First-principles data

Compound & Symmetry & Functional & Remark & Calculated E_gap [eV] & experiment \\
\hline
rock salt EuO & - & HSE06 hybrid DFT & - & 0.0 & band gap = 1.12 eV \\
CaBeO2 & P3121 & an optimally tuned hybrid & - & 8.2 & - \\
NiAl2Se4 & P-3m1 & HSE06 hybrid DFT & - & 2.2 & - \\
Zr6Ga2O & Fm-3m & HSE06 hybrid DFT & - & 0.1 & - \\
Ag2HgSiTe2S2 & C2 & DD-RSH-CAM with spin-orbit coupling & - & 1.3 & - \\
TlY3N2 & P63/mmc & HSE06 hybrid DFT & - & 0.0 & - \\
Be2Sn2As3P & C2 & DD-RSH-CAM with spin-orbit coupling & - & 1.3 & - \\
CsSmSiS4 & P212121 & HSE06 hybrid DFT & 4f levels left out & 3.8 & - \\
RbSnIO6 & P6322 & HSE06 hybrid DFT & - & 4.2 & - \\
Li3Cu4CoO8 & C2/m & r2SCAN meta-GGA & - & 0.0 & - \\
Bi2Sn3Se6 & R-3m & HSE06 hybrid DFT & - & 0.4 & - \\
Cd8Zn23CrTe32 & P-42m & r2SCAN+rVV10 & - & 0.2 & - \\
Ca2Pt9Ge3 & C2/c & r2SCAN meta-GGA & - & 0.0 & - \\
InSiTe3 & P63/mcm & HSE06 hybrid DFT & - & 1.2 & - \\
Ca35TaN12Te18 & P1 & r2SCAN+rVV10 & - & 0.7 & - \\
Mg32GeSi15 & Im-3m & r2SCANh & - & 0.8 & - \\
AgTaP2O6(P2O7) & P212121 & HSE06 hybrid DFT & - & 3.7 & - \\
AgCuCdSiSe4 & I-4 & HSE06 hybrid DFT & - & 1.7 & - \\
Nb3SeS3 & P63/m & r2SCAN+D4 & - & 0.0 & - \\
RhI3 & C2/m & HSE06 hybrid DFT & - & 1.9 & optical gap = 1.2 eV (powder) \\
SrGa2B2O7 & Cmcm & HSE06 hybrid DFT & - & 6.0 & - \\
YbAgGe & P-62m & DFT (PBEsol) & - & 0.0 & band gap = 0 eV (ZrNiAl type, a metal, no gap) \\
Ga2SnTe & I-42d & HSE06 hybrid DFT & - & 0.7 & - \\
Ca23Zr4VO32 & Cmmm & r2SCAN0 & - & 4.7 & - \\